DFT results

Within DFT (PBEsol), T′-La2CuO4 (I4/mmm) (-1% biaxial strain in the (001) plane) is found to have a density of states within about 0.2 eV of the Fermi energy of 0.112 states/eV per atom, an E_strain of 2.939 meV per atom and an average in-plane stress (tensile positive) of -3.401 GPa.

Within SevenNet-0 (machine-learned potential), CdMgO2 (I-42d) is found to have a softest optical mode frequency at q = 0 (negative if unstable) of 100.4 cm⁻¹.

Within SCAN+rVV10, BaLi4Sb2 (R-3m) is found to have a hole effective mass mh* harmonically averaged over directions of 0.352 mₑ.

Within DFT (PBEsol), alpha-titanium (-0.5% uniaxial strain along [11-20]) is found to have a density of states within about 0.2 eV of the Fermi energy of 1.129 states/eV per atom, an average electron speed at the Fermi level of 2.695 10⁵ m/s, an E_strain of 0.202 meV per atom and a stress along the uniaxial loading direction (positive for tension) of -0.710 GPa.

Within r2SCAN+SOC, F6LiRu (P312) is found to have a theoretical electronic band gap of 1.83 eV.

Within r2SCAN meta-GGA, CaScS2 (P63/mmc) is found to have a density of states within about 0.2 eV of the Fermi energy of 0.429 states/eV per atom.

Within DFT (PBEsol), AgCuSc2Se4 (Cm) (at 6 GPa) (remark: doubtful) is found to have an ε∞ (isotropic average) of 13.29 and a direction-averaged n(0) of 3.646.

Within HSE12s, C4NbSi2Ta (P3m1) (-1.5% biaxial strain in the (10-10) plane) is found to have a density of states within about 0.2 eV of the Fermi energy of 0.289 states/eV per atom, an E_strain of 8.044 meV per atom and an average in-plane stress (tensile positive) of -7.287 GPa.

Within G0W0+BSE, BaNbO6ScSr (Cm) (+1% biaxial strain in the (001) plane, other dimensions held) is found to have a ground-state direct-exciton binding energy of 0.549 eV and a real part of the complex refractive index at 589 nm with excitonic effects of 2.229.

NbNi2Ta (P4/mmm) was studied in DFT-LDA, where its density of states within about 0.2 eV of the Fermi energy equals 0.929 states/eV per atom and its average electron speed at the Fermi level equals 4.011 10⁵ m/s.

Within MS-PBEl, Au2BaCdGa (I-4m2) is found to have a density of states within about 0.2 eV of the Fermi energy of 0.510 states/eV per atom.

Within r2SCAN meta-GGA, Al2Mo3Nb3 (Pmm2) is found to have a V/N of 16.2 Å³/atom.

CaBiAsO6 (P312) (-0.5% biaxial strain in the (11-20) plane) was studied in DFT (PBEsol), where its static dielectric constant κ equals 12.2.

Within r2SCAN meta-GGA, HfMoN2 (P-6m2) is found to have a density of states within about 0.4 eV of the Fermi energy of 0.418 states/eV per atom and a highest Γ-point phonon frequency of the simulation cell of 611.1 cm⁻¹.

AlBa2O5Tl (Imma) was studied in SCAN+rVV10, where its theoretical electronic band gap equals 0.00 eV.

VAu (P4/nmm) was studied in AM05 (remark: doubtful), where its average electron speed at the Fermi level equals 2.230 10⁵ m/s.

Within GAM, Cu6IrRh (P4/mmm) (remark: doubtful) is found to have a density of states within about 0.2 eV of the Fermi energy of 0.829 states/eV per atom.

Br4CaCs2I2Mg (I4/mmm) was studied in DD-r2SCANH, where its theoretical electronic band gap equals 6.15 eV.

K4SSe (R-3m) was studied in DFT (PBEsol), where its compression modulus equals 19 GPa.

Within PBEsol on HSE06 bands + SOC, luzonite AlAs4Ga3 (P-43m) is found to have an electron mobility (directional average, 300 K) of 5284 cm2/V·s and a μp at 300 K (isotropic average) of 322.1 cm2/V·s.

AlIn2N4Sc (R3m) was studied in MACE-MPA-0 (machine-learned potential), where its second-order elastic constant C44 equals 93.60 GPa, its VRH Poisson's ratio equals 0.270, its longitudinal wave velocity of the polycrystalline aggregate equals 7.120 km s⁻¹, its vt (polycrystal) equals 3.996 km s⁻¹ and its θD from elastic constants equals 586.6 K.

Within vdW-DF3-opt1, SrZrO3 (SZO) (R-3c) is found to have a V/N of 13.8 Å³/atom. When SrZrO3 (Pnma) is measured, the volume is 13.79 Å³/atom (diffraction).

AlInNa2S4 (I-4) was studied in PBEsol+D3(BJ) (remark: doubtful: it relaxed to a cell whose proportions differ from the given one's by over 8%), where its formation energy equals -1.13 eV/atom.

MoWZr2 (P4mm) was studied in r2SCAN meta-GGA, where its c-axis resistivity–mean free path product equals 14.48 10⁻¹⁶ Ω m².

Within r2SCAN-L, AlCu2Ir (P2/m) (remark: doubtful: it includes the strain energy of another functional's geometry) is found to have a formation energy of -0.34 eV/atom.

Within DFT-LDA, Hf3STe5 (P3m1) is found to have a density of states within about 0.2 eV of the Fermi energy of 0.294 states/eV per atom.

Within r2SCAN meta-GGA, Ca5O6Sr (C2/m) (remark: doubtful) is found to have an effective mass of electrons of 0.56 mₑ.

Within HSE06 hybrid DFT, Nb8AsP7 (Cmm2) (-0.8% biaxial strain in the (010) plane) is found to have an E_strain of 2.209 meV per atom and an average in-plane stress (tensile positive) of -2.789 GPa.

Within r2SCAN meta-GGA, K3MoNaO8W (P3m1) (+1% uniaxial strain along [11-20], other dimensions held) (remark: without LO-TO splitting) is found to have an ω_max(Γ) of 957 cm⁻¹.

Pd7Ti (I4/mmm) (+2.4% biaxial strain in the (100) plane) was studied in DFT (PBEsol), where its softest optical mode frequency at q = 0 (negative if unstable) equals 92.13 cm⁻¹.

CaH6LaNa (P3) was studied in DFT (PBEsol), where its softest optical mode frequency at q = 0 (negative if unstable) equals 33.30 cm⁻¹, its ε∞ (isotropic average) equals 4.938, its direction-averaged n(0) equals 2.222 and its birefringence (ne − no) equals 0.031.

MgLaNi2Si2 (P-3m1) was studied in GAM, where its V/N equals 16.5 Å³/atom.